Calculations on Cd₆SeSTe₄ (#143) (-2.4% uniaxial deformation along [11̄00]) with DFT (r2SCAN) yield a lattice constant a of 7.681 Å, a lattice constant c of 7.413 Å, a density of 5.585 g/cm³, a mean distance to the nearest neighbour of 2.682 Å, a shortest distance from S to its first shell of neighbours of 2.551 Å and a longest distance from S to its first shell of neighbours of 2.595 Å.

With DFT (PBEsol), we obtain for MoSi2-type Hf₂Cu (+1.6% isotropic strain within the (001) plane) (remark: without LO-TO splitting) a highest zone-center phonon frequency of 162 cm⁻¹.

Calculations on MoHg6 (Fm-3m) with PET-OMat-S (machine-learned potential) yield a formation energy of 0.3 eV per atom.

Measurements on Fe3Si (Fm-3m) find a formation enthalpy of -94.1 kJ/mol (298 K). With DFT (LDA), we obtain for Fe₃Si (#225) (remark: doubtful: it includes the strain energy of another functional's geometry) a formation energy of -0.4 eV per atom.

Calculations on Ga₂AlAs₃ (#186) with DFT (PBEsol) yield a density of 4.763 g/cm³, a mean distance to the nearest neighbour of 2.450 Å, a lattice constant a of 3.995 Å, a lattice constant c of 19.74 Å and a mean distance from the As site to its 4 nearest neighbours of 2.453 Å.

When CdSe (P63mc) is measured, the volume is 28.05 Å³/atom (diffraction). With DFT (LDA), we obtain for wurtzite CdSe (#186) a volume of 27 Å³ per atom.

Calculations on SiC₃ (#25) with PBE0@PBE yield a theoretical smallest direct gap of 2.256 eV.

Calculations on ScB₇N₈ (#8) (+3% uniaxial deformation along [010]) with PBE+D3(BJ) yield a longest distance from B to its first shell of neighbours of 1.655 Å and a mean transverse strain of -0.556 %.

With DFT (PBEsol), we obtain for HfSi (#65) (at the lattice parameters of TiSi) (remark: doubtful) a density of states within about 0.2 eV of the Fermi level of 0.318 states/eV per atom.

With MACE-MPA-0 (machine-learned potential), we obtain for orthorhombic BaI₂ (+1.5% isotropic strain within the (001) plane) an energy relative to the unstrained cell of 1.704 meV/atom and a mean in-plane stress, positive in tension of 0.394 GPa.

Calculations on ZrCl4 (P2/c) (-1.2% biaxial strain in the (010) plane) with PBE+D3(BJ) (remark: without LO-TO splitting) yield a highest zone-center phonon frequency of 399 cm⁻¹.

With DFT (PBEsol), we obtain for Sn₃SSe₂ (#164) (under 3 GPa) a volume of 24 Å³ per atom.